compound	space group	case	functional	result	lab value
orthorhombic TaW2B4	No. 71	-	r²SCAN+rVV10	G-modulus 224 GPa; Young's modulus (Y) 553 GPa	-
tetragonal Ga4SnSb2Se(102) surface	No. 121	-	r²SCAN+rVV10	surface energy 0.67 J m-2	-
Nb2Ge	Pnma	-	DFT-r2SCAN	mean atomic volume 17.1 Å³/atom	-
monoclinic Sc2ZrN3	No. 10	-	r²SCAN+rVV10	G-modulus 180 GPa; Young's modulus (Y) 431 GPa	-
orthorhombic Sn3GeO8	No. 71	As incorporated on the Ge sublattice (AsGe)	r²SCAN, against HSE06's band edges	EC − ED 0.10 eV; depth ΔE of the deepest defect level from the closer of Ec and Ev 0.10 eV	-
orthorhombic NdCrO3(001) surface	No. 62	-	r²SCAN+U	surface energy 1.75 J m-2	-
monoclinic Ce2Ni5B4(110) surface	No. 12	spin-restricted	RPBE	surface energy 1.46 J m-2	-
LuCuO3	Pnma	-	r²SCAN+U	calculated hydrostatic band-gap deformation potential (∂Eg/∂ ln V) 0.18 eV; bandgap shift per unit pressure -1.2 meV per GPa; calculated dE_g^dir/d ln V -1.00 eV	-
Ti2GaC MAX phase	No. 194	-	DFT-r2SCAN	G-modulus 119 GPa; Young's modulus (Y) 283 GPa	-
NaSn2VO6	P21/c	(110) surface, on: cation	r²SCAN+U	cation-site H2O adsorption energy -1.17 eV; cation-site NH3 adsorption energy -1.39 eV; adsorption energy difference (H2O minus NH3) at a metal or metalloid cation site 0.22 eV	-
orthorhombic NaAuPb2	No. 63	-	DFT-r2SCAN	mean atomic volume 27.1 Å³/atom	-
Ga7SbSi8O28	P1	-	DFT-r2SCAN	ρ 4.30 g cm⁻³; energy relative to competing phases 59 meV per atom; E_coh 5.66 eV per atom	-
hexagonal InAlSe3	No. 169	-	DFT-r2SCAN	G-modulus 17 GPa; Young's modulus (Y) 43 GPa	-
tetragonal TaNb7(112) surface	No. 139	-	DFT-r2SCAN	surface energy 2.43 J m-2	-
orthorhombic TiMoB	No. 63	-	r²SCAN+rVV10	B0 237 GPa	-
monoclinic As4S5	No. 11	-	DFT-r2SCAN	clamped-ion permittivity ε∞ computed with the r2SCAN functional 5.79	-
trigonal Mn4FeGe3(10-12) surface	No. 162	slab: large	DFT-r2SCAN	E_ads(O) from r2SCAN -0.68 eV	-
monoclinic Y5S2	No. 15	-	DFT-r2SCAN	G-modulus 23 GPa; Young's modulus (Y) 60 GPa	-
SrPb2Cl6	Pnnm	-	DFT-r2SCAN	self-trapped electron level depth 2.59 eV; electron self-trapping energy 0.99 eV; energy gain from electron self-localization on a metal or metalloid atom 0.99 eV	-
monoclinic MgSnAsP	No. 9	-	r²SCAN+rVV10	E_form -0.40 eV per atom	-
orthorhombic Lu2W3O12	-	Mg at an interstitial site (Mg_i)	DFT-r2SCAN	Eb of one added Mg atom -0.19 eV; insertion voltage for a single Mg atom -0.09 V; change in cell volume induced by one extra magnesium atom -59.6 Å3; net cell magnetic moment change ΔM for one added Mg atom 0.00 μ_B	-
GaAlSb2	R3m	(11-20) surface	r²SCAN+rVV10	ionization potential 4.89 eV	-
orthorhombic LuNiSi2(131) surface	No. 63	spin-restricted	DFT-r2SCAN	surface energy 1.46 J m-2	-
cubic pyrochlore Cd2Nb2O7	-	compare: mixture	DFT (LDA)	LDA equilibrium volume 12.28 Å³/atom; formation energy in the local density approximation -2.383 eV per atom	volume = 12.67 Å³/atom (diffraction)
orthorhombic TiW15Ru48	No. 42	-	DFT-r2SCAN	G-modulus 165 GPa; Young's modulus (Y) 424 GPa	-
BaPd2SnSb	P21/m	(011) surface	DFT-r2SCAN	surface energy 0.80 J m-2	-
tetragonal Cu15ZnAl4	No. 123	-	DFT-r2SCAN	E_form -0.17 eV per atom	-
orthorhombic Nb14S5	No. 62	F at an interstitial site (F_i)	DFT-r2SCAN	Eb of one added F atom 1.97 eV; change in cell volume induced by one extra fluorine atom 12.0 Å3; net cell magnetic moment change ΔM for one added F atom 0.00 μ_B	-
rhombohedral Lu3ScS6	No. 146	-	DFT-r2SCAN	mean atomic volume 23.0 Å³/atom	-
triclinic MgZr6N(010) surface	No. 2	-	DFT-r2SCAN	surface energy 1.39 J m-2	-
zircon-type BiVO4	-	-	r²SCAN+rVV10	Wulff shape elongation 1.15; ECS flatness 1; relative area of the most exposed facet family in the Wulff construction 48 %; weighted surface energy of the Wulff shape 0.58 J m-2; ΔEf (5 nm particle) -2.087 eV per atom; sphericity of the Wulff shape 0.90	-
triclinic K4UO5	No. 2	-	DFT-r2SCAN	ρ 4.39 g cm⁻³; energy relative to competing phases -42 meV per atom; E_coh 4.78 eV per atom	-